PBEsol+SOC run on Cs2KMoBrF5 (space group I4mm) finished: highest spin magnetic moment among all atomic sites = 2.485 μ_B, magnitude of the largest atomic orbital magnetic moment = 0.078 μ_B
r2SCAN run on CuScGe (space group P-62m, no. 189) finished: electronic density of states near the Fermi level (within about 0.2 eV) = 0.152 states/eV per atom
PET-OMat-S (machine-learned potential) run on MoZrHfN3 (space group P63mc, no. 186) finished: elastic stiffness constant C44 = 109.8 GPa, Poisson's ratio ν_H in the Hill approximation = 0.306, polycrystalline P-wave velocity = 6.412 km/s, shear sound speed (polycrystalline) = 3.388 km/s, Debye temperature from elastic wave velocities = 503.9 K
PET-OMAD-S (machine-learned potential) run on B2 ruthenium monoaluminide (space group Pm-3m, no. 221), -3.6% uniaxial strain along [001] finished: atomic volume = 13 Å^3/atom [experiment: unstrained RuAl (Pm-3m): volume = 13.39 Å³/atom (diffraction)]
r2SCAN run on Mo5HfGe2 (space group P-4m2, no. 115) finished: electronic density of states near the Fermi level (within about 0.2 eV) = 0.454 states/eV per atom
PBEsol run on AlGaPbTe4 (space group P4/nbm, no. 125) finished: lowest zone-centre optic mode frequency (negative when imaginary) = 15.51 cm^-1
optPBE-vdW run on VTe4 (space group P4/mcc) finished: computed band gap = 0.0 eV
HSE06 run on AlSc2YN4 (space group R-3m, no. 166), -1.6% biaxial strain in the (10-10) plane finished: computed lowest direct bandgap = 2.258 eV, energy relative to the unstrained structure = 8.269 meV atom⁻¹, average in-plane normal stress (+ tensile, − compressive) = -7.522 GPa
HSE06 run on cubic perovskite strontium ferrate(IV) (space group Pm-3m, no. 221) finished: atomic volume = 11 Å^3/atom
r2SCAN run on HgCd4SeTe4 (space group I-4, no. 82), +2.4% uniaxial strain along [110] finished: atomic volume = 34 Å^3/atom
vdW-DF-cx run on In2GeO (space group I-42d, no. 122) finished: atomic volume = 22 Å^3/atom
MS-B86bl run on LiVTe2 (space group P63/mmc) finished: formation energy per atom = -0.5 eV atom⁻¹
r²SCAN+D3(BJ) run on HfSnS2Se2 (space group Cm) finished: atomic volume = 25 Å^3/atom
PBEsol run on W3Mo3Al2 (space group R32) finished: electronic density of states near the Fermi level (within about 0.2 eV) = 0.442 states/eV per atom, Voigt–Reuss–Hill shear modulus = 139.5 GPa, polycrystalline Young's modulus (Hill) = 353.7 GPa, elastic stiffness constant C11 = 431.9 GPa, elastic stiffness constant C12 = 155.0 GPa, elastic stiffness constant C13 = 174.8 GPa
PBEsol run on Mo5W3 (space group Im-3m, no. 229) finished: electron-phonon coupling constant λ = 0.368, electronic MFP λ_e (T = 300 K) = 13.56 nm
HSE06 run on Nb8AlGaGe2 (space group P422) finished: formation energy per atom = -0.4 eV atom⁻¹
r2SCAN run on Ga2SeTe2 (space group Imm2, no. 44), +3% biaxial strain in the (001) plane finished: ε_s = 12
HSE06 run on Al2MgZn2 (space group I4/mmm, no. 139) finished: lowest zone-centre optic mode frequency (negative when imaginary) = 103.5 cm^-1
RPA@r²SCAN run on IrScLiSb (space group F-43m, no. 216) finished: formation energy per atom = -0.8 eV atom⁻¹
PET-OMAD-S (machine-learned potential) run on W2Nb2C3 (space group R3m, no. 160) finished: incompressibility = 291 GPa
LAK run on AlNb3C (space group Pm-3m, no. 221) finished: atomic volume = 16 Å^3/atom
SCAN run on AuNi2Si (space group P4/mmm, no. 123) finished: atomic volume = 12 Å^3/atom
HSE06 run on PbCd2SrTeSe3 (space group Pm, no. 6) (remark: without LO-TO splitting) finished: maximum zone-center phonon frequency (no LO-TO splitting) = 196 cm^-1
PET-MAD-S 1.6 (machine-learned potential) run on Ru3CuNi2Pt2 (space group Fmmm, no. 69), +2% biaxial strain in the (001) plane, other dimensions held (remark: without LO-TO splitting) finished: maximum zone-center phonon frequency (no LO-TO splitting) = 237 cm^-1